Computed values

crystal  space group  system  theory  result  experiment
stannite-type Cu2CdSnTe4  -  substitutional Ga on the Cd site, 1-in-4 replacement  DFT-r2SCAN  lattice constant a 6.260 Å; lattice constant c 12.30 Å; mean distance from the doped site to its 4 nearest neighbours 2.672 Å; change in volume per atom -0.395 %  -
IrRhNi2  P4mm, No. 99  -  DFT-PBEsol  lattice constant a 2.652 Å; lattice constant c 6.921 Å  -
Y3PdNiCuAl3  P3, No. 143  -  DFT-r2SCAN  lattice constant a 7.011 Å; lattice constant c 4.019 Å  -
BaAu2SnSb  I-4m2, No. 119  -  DFT-r2SCAN  lattice constant a 4.786 Å; lattice constant c 11.73 Å  -
K2TeSe3  P21/c, No. 14  -  DFT-HSE06  lattice constant a 10.59 Å; lattice constant b 6.690 Å; lattice constant c 13.30 Å; density 3.217 g/cm³; mean distance to the nearest neighbour 2.781 Å; β of the conventional cell 104.0 °  -
CaAuIn2  Cmcm  -  DFT-r2SCAN  lattice constant a 4.577 Å; lattice constant b 10.83 Å; lattice constant c 7.629 Å; density 8.195 g/cm³; mean distance to the nearest neighbour 2.897 Å; shortest distance between two atoms 2.829 Å  a = 4.564, b = 10.748, c = 7.597 Å (diffraction, on the paper's own axes)
MnPt7  I4/mmm, No. 139  substitutional Fe on the Mn site, 1-in-4 replacement  DFT-r2SCAN  lattice constant a 5.557 Å; lattice constant c 7.834 Å; mean distance from the doped site to its 12 nearest neighbours 2.758 Å; change in volume per atom -0.258 %  -
MgZn2S2Se  Cm, No. 8  substitutional In on the Mg site, 1-in-6 replacement  DFT-r2SCAN  lattice constant a 13.07 Å; lattice constant b 3.952 Å; lattice constant c 5.629 Å; mean distance from the doped site to its 4 nearest neighbours 2.671 Å; change in volume per atom 1.625 %  -
brownmillerite dicalcium aluminate  -  substitutional Ti on the Ca site, 1-in-8 replacement  DFT-HSE06  lattice constant a 14.22 Å; lattice constant b 5.405 Å; lattice constant c 5.230 Å; mean distance from the doped site to its 7 nearest neighbours 2.312 Å; change in volume per atom -0.995 %  -
RbKCuAs  P21/m, No. 11  substitutional Ba on the Rb site, 1-in-8 replacement  DFT-r2SCAN  lattice constant a 6.107 Å; lattice constant b 5.895 Å; lattice constant c 6.718 Å; mean distance from the doped site to its 14 nearest neighbours 3.647 Å; change in volume per atom -1.075 %  -
TiIrCuAl6  P4mm, No. 99  -  DFT-r2SCAN  lattice constant a 4.228 Å; lattice constant c 8.762 Å  -
TaNbMoP3  P3m1  N substituting for P (next to 3 Nb and 3 Ta), 1 in 12  DFT-r2SCAN  lattice constant a 3.277 Å; lattice constant c 9.685 Å; mean distance from the doped site to its 6 nearest neighbours 2.400 Å; change in volume per atom -2.446 %  -